Simulation summary

When trigonal TaNbS4 in P-3m1, No. 164 (-1.2% uniaxial strain along [1-100]) is calculated with PBE+D3(BJ), the mean atomic volume is 18.2 A^3/atom. When tetragonal K2SnBr6 in P4/mnc is calculated with DFT (PBE), the mean atomic volume is 35.5 A^3/atom. We ran DFT (PBEsol) on Sn2GeSi3N8 in Pm (+0.5% biaxial strain in the (001) plane) and found that its mean atomic volume is 12.7 A^3/atom. When Rb2PtC2 in P-3m1 is calculated with PET-MAD-S 1.6 (machine-learned potential), the mean atomic volume is 25.8 A^3/atom. Experimentally, it has a volume of 26.08 Å³/atom (diffraction). We ran PBE+D3 on quartz (SiO2) in P3221, No. 154 (-2.4% uniaxial strain along [0001]) and found that its mean atomic volume is 12.4 A^3/atom. As measured, unstrained SiO2 (P3221) has a volume of 13.03 Å³/atom (diffraction). When orthorhombic GeSi3O8 in Cmmm, No. 65 (+2.4% biaxial strain in the (001) plane, other dimensions held) is calculated with DFT (PBEsol), the m_h* (harmonic average over directions) is 1.329 m0, the strain energy is 14.66 meV per atom and the mean biaxial stress (tension positive) is 11.58 GPa. We ran HSE06@PBE on orthorhombic MgZnO2 in Pmmn, No. 59 (+2% biaxial strain in the (010) plane, other dimensions held) and found that its theoretical electronic band gap is 3.94 eV. In the lab, MgZnO2 (alloy, P63mc) shows a band gap of 4.5 eV (film). We ran PET-OMAD-S (machine-learned potential) on hexagonal HgAl5 in P-6m2, No. 187 and found that its mean atomic volume is 17.5 A^3/atom. We ran PET-OMAD-S (machine-learned potential) on Hf3Cu4Ga2 in P-62m (remark: without LO-TO splitting) and found that its highest optical phonon frequency at Γ is 233 cm-1. When rhombohedral Ba3Al3SiGe2 in R32, No. 155 (+1.5% biaxial strain in the (0001) plane) is calculated with PET-MAD-S 1.6 (machine-learned potential), the mean atomic volume is 28.7 A^3/atom. When CrVSe4 in Imma is calculated with DFT (r2SCAN), the total magnetic moment per atom is 0.57 μ_B/atom. We ran PBE+D3(BJ) on monoclinic BiVS4 in P2/m, No. 10 (+3% biaxial strain in the (100) plane) and found that its total magnetic moment per atom is 0.03 μ_B/atom. We ran r2SCAN+rVV10 on MgCdGa4O8 in F-43m (remark: doubtful: it includes the strain energy of another functional's geometry) and found that its E_f is -2.19 eV/atom. We ran HSEsol on tetragonal In2PAs in P-4m2, No. 115 and found that its theoretical E_g (direct) is 0.567 eV. When an ultrathin sheet of VS2 (+3% uniaxial strain in its plane, at right angles to a shortest lattice vector, other dimensions held) is calculated with revPBE, the lowest optical phonon frequency at Γ (imaginary shown as negative) is 163.3 cm-1. When Li2TaNbO6 in Fm-3m (at 7.5 GPa) is calculated with DFT (r2SCAN), the theoretical E_g (direct) is 2.512 eV.